Simulation summary

Crystal	Space group	System	Theory	Remark	Result	lab value
FeCo$_2$CSn	P4/mmm, no. 123	biaxially strained by +0.75% in the (001) plane	PET-OMat-S (machine-learned potential)	-	energy relative to the unstrained cell 1.523 meV/atom; mean in-plane stress, positive in tension 2.836 GPa	-
TiCoTe$_4$	P2/m, no. 10	-	rVV10	-	computed band gap 0.0 eV	-
GaAl4P5	R3m	-	PET-OMat-S (machine-learned potential)	-	bulk modulus 81 GPa	-
TaAl2	Fm-3m	-	DFT (PBE)	-	density of states within about 0.2 eV of the Fermi level 1.065 states/eV per atom; mean Fermi velocity 3.587 10⁵ m/s	-
CoFe	Pm$\bar{3}$m, no. 221	-	DFT (PBEsol)	-	volume 11 Å³/atom	volume 11.66 Å³/atom (diffraction)
CrCS	Pmn2$_1$, no. 31	biaxially strained by +1.6% in the (001) plane	SCAN	-	density of states within about 0.2 eV of the Fermi level 0.666 states/eV per atom; energy relative to the unstrained cell 3.323 meV/atom; mean in-plane stress, positive in tension 2.929 GPa	-
Na6MnTe4	P63mc	no spin	SCAN	doubtful: it includes the strain energy of another functional's geometry	energy relative to the ferromagnetic start 3588 meV per Mn atom	-
CuIn$_2$Al$_3$O$_8$	Cm, no. 8	biaxially strained by +1.6% in the (001) plane	DFT (PBE)	-	largest spin moment on one atom 0.096 μB; energy relative to the unstrained cell 4.329 meV/atom; mean in-plane stress, positive in tension 3.791 GPa	-
InGa$_2$AlSe$_6$	R3, no. 146	biaxially strained by -0.8% in the (0001) plane	DFT (PBEsol)	-	energy relative to the unstrained cell 1.379 meV/atom; mean in-plane stress, positive in tension -1.243 GPa	-
CoPt$_3$Ni$_2$	P2/m, no. 10	-	DFT (PBEsol)	-	mean distance from the Co site to its 12 nearest neighbours 2.625 Å	-
ordered HgSe$_{0.25}$Te$_{0.75}$	R3m, no. 160	+1% [0001] uniaxial strain, lateral dimensions fixed	hybrid DFT (HSE06)	-	computed band gap 0.0 eV	-
manganous chloride	-	free-standing 2D crystal	DFT (PBE)	-	mean distance to the nearest neighbour 2.551 Å; height between the outermost atoms 2.776 Å; lattice constant a 3.706 Å; mean distance from the Mn site to its 6 nearest neighbours 2.551 Å	-
ordered Ge$_{0.5}$Si$_{0.5}$O$_2$	Cmmm, no. 65	-1.2% axial strain in the [001] direction	DFT (PBEsol)	-	longest distance from Ge to its first shell of neighbours 1.933 Å; mean transverse strain 0.392 %	-
VNbO$_4$	Cmmm, no. 65	-	revPBE	-	magnetic moment 0.3 μB/atom	-
YSc2Al3N6	C2/m	-	PET-OMAD-S (machine-learned potential)	-	bulk modulus 196 GPa	-
MnCoNi$_6$	P4/mmm, no. 123	biaxially strained by +1.6% in the (001) plane	DFT (PBEsol)	-	lattice constant a 3.542 Å; lattice constant c 6.879 Å; density 8.965 g/cm³; mean distance to the nearest neighbour 2.455 Å; shortest distance from Co to its first shell of neighbours 2.440 Å; longest distance from Co to its first shell of neighbours 2.505 Å	-